DFT results

* perovskite SrTiO3 supercell of 4 formula units with 1 Ti replaced by Mg and 1 O removed, unstressed, most stable arrangement identified, Pm space group, pseudo-cubic notation with a ≤ b ≤ c: r2SCAN+rVV10 (remark: not checked against measurements) cell length a 3.900 angstrom, unit-cell edge length b 3.914 angstrom, c 3.938 angstrom, Vf.u. 60.11 Å3, mean bridging-anion bond angle between neighbouring octahedra 169.7 °, maximum lattice angle deviation from 90° 0.2 °
* Be/F co-substituted rutile TiO2 (1 Ti-site Be and 2 O-site F per 8 f.u.), most stable of the configurations tested, unstressed, monoclinic Cm, axes as in ideal rutile with a ≤ b: LDA (remark: not checked against measurements) cell length a 4.548 angstrom, unit-cell edge length b 4.587 angstrom, c 2.901 angstrom, Vf.u. 30.26 Å3, maximum lattice angle deviation from 90° 0.5 °
* cubic zinc-blende Al0.67Sc0.33N with 8.33% of the cations substituted by Ga, fully relaxed, single Al28Sc16Ga4N48 SQS: GGA-PBEsol a-axis lattice parameter 4.542 angstrom
* perovskite polymorph of NaTaO3, P21/m phase, (001) film, biaxial strain of +1%, a ≤ b in pseudocubic notation: LDA (remark: not checked against measurements) cell length a 3.885 angstrom, unit-cell edge length b 3.885 angstrom, c 3.833 angstrom, Vf.u. 57.85 Å3, mean bridging-anion bond angle between neighbouring octahedra 156.6 °, maximum lattice angle deviation from 90° 0.7 °
* gallium-doped Al0.75Sc0.25N, hexagonal BN-like polymorph with planarity enforced, 16.7% cation-site doping, fully relaxed, single Al28Sc12Ga8N48 SQS: LDA a-axis lattice parameter 3.379 angstrom, lattice parameter c 4.267 angstrom
* Ba-substituted perovskite SrTiO3 (3 Ba on Sr sites per 4 formula units), lowest arrangement found, (110) film at 0% biaxial strain, space group Pm, pseudocubic axes a ≤ b: r2SCAN+rVV10 (remark: not checked against measurements; for one orientation of the dopants) cell length a 3.980 angstrom, unit-cell edge length b 3.980 angstrom, c 3.978 angstrom, Vf.u. 63.03 Å3, mean bridging-anion bond angle between neighbouring octahedra 172.9 °, maximum lattice angle deviation from 90° 0.1 °
* wurtzite GaN with Zn on 18.8% of the cation sites and compensating vacancies on 6.25% of the N sites, fully relaxed, single Ga39Zn9N45 SQS: GGA-PBEsol (remark: not checked against measurements) a-axis lattice parameter 3.214 angstrom, lattice parameter c 5.227 angstrom
* FeB-type HfSi in Pnma: GGA-PBEsol a-axis length 6.8264 angstrom, cell parameter along the b axis 3.7564 angstrom, c 5.2028 angstrom [experiment: a = 6.889, b = 3.772, c = 5.223 Å (diffraction, on the paper's own axes)]
* rock salt GaN with Ca on 8.33% of the cation sites and Si on 8.33% of the cation sites, stress-free, one quasi-random Ga40Ca4Si4N48 cell: r²SCAN (remark: not checked against measurements) a-axis lattice parameter 4.283 angstrom
* ScNi2 in Fd-3m: r²SCAN a-axis length 6.848 angstrom [experiment: a = 6.926 Å (diffraction)]
* cubic zinc-blende Ga0.75Sc0.25N with 16.7% of the cations substituted by La, fully relaxed, single Ga28Sc12La8N48 SQS: GGA-PBEsol (remark: not checked against measurements) a-axis lattice parameter 4.742 angstrom
* 180° polarization domain wall on (11-20) in wurtzite-structure Zn0.750Cd0.250O, (11-20) armchair IDB, one 240-site random-alloy cell: r2SCAN+rVV10 single-domain lattice parameter a 3.315 angstrom, monodomain lattice parameter c 5.320 angstrom
* (Mg, La) co-substituted perovskite SrTiO3 (1 Mg on Ti sites and 2 La on Sr sites per 4 formula units), lowest-energy configuration found, zero stress, space group P1, pseudocubic axes with a ≤ b ≤ c: GGA-PBEsol (remark: not checked against measurements) cell length a 3.901 angstrom, unit-cell edge length b 3.907 angstrom, c 3.910 angstrom, Vf.u. 59.60 Å3, mean bridging-anion bond angle between neighbouring octahedra 161.1 °, maximum lattice angle deviation from 90° 0.1 °
* Zr2Be17 in R-3m: r²SCAN lattice parameter a (hexagonal setting) 7.512 angstrom, c-axis length of the hexagonal unit cell 10.975 angstrom
* magnesium-doped HfO2 in the polar Pca2_1 phase, Mg on 3.12% of cation sites with compensating V_O on 1.56% of O sites, (001) epitaxial film, +3% biaxial strain, alloy modeled by one Hf31MgO63 SQS: LDA (remark: not checked against measurements) a-axis lattice parameter 5.329 angstrom, cell parameter b 5.124 angstrom, lattice parameter c 4.919 angstrom
* cadmium-doped ZnO, hexagonal BN-like polymorph with planarity enforced, 25% cation-site doping, fully relaxed, single Zn36Cd12O48 SQS: LDA (remark: not checked against measurements) a-axis lattice parameter 3.468 angstrom, lattice parameter c 4.520 angstrom